| Compound | Symmetry | System | Theory | Computed energy gap [eV] | observed |
|---|---|---|---|---|---|
| monoclinic HfCs2O3 | C2/m | - | DFT-HSE06 | 3.9 | - |
| rhombohedral TiBaO3 | - | - | GW (G0W0 from r2SCAN) | 4.2 | TiBaO3 (P4mm): band gap = 3.2 eV |
| tetragonal Ga2Sr3O5Cl2 | I4/mmm | - | DFT-HSE06 | 3.6 | - |
| PbSe | R-3 | - | an optimally tuned hybrid with spin-orbit coupling | 1.4 | PbSe (Fm-3m): band gap = 0.27 eV (powder, diffuse reflectance) |
| cubic Y3KF10 | Fm-3m | - | DFT-r2SCAN | 7.6 | - |
| orthorhombic In5SbAs4 | Imm2 | - | DFT-HSE06 | 0.1 | - |
| full-Heusler Rh2MnHf | - | spin-paired calculation | DFT-r2SCAN | 0.0 | - |
| monoclinic LiMn2O6H3 | Cm | - | DFT-r2SCAN | 2.5 | - |
| monoclinic TiMgLi2O4 | P2/c | - | DFT-HSE06 | 5.0 | - |
| LaScOSe2 | P21/m | start: r²SCAN | GW (G0W0 from r2SCAN) | 3.0 | - |
| trigonal Tl2S | P-3 | - | r2SCAN+rVV10 | 0.9 | Tl2S (R-3): band gap = 1.2 eV |
| tetragonal ZrO2 | P4_2/nmc | - | an optimally tuned hybrid with spin-orbit coupling | 6.2 | band gap = 5.8 eV (tetragonal) |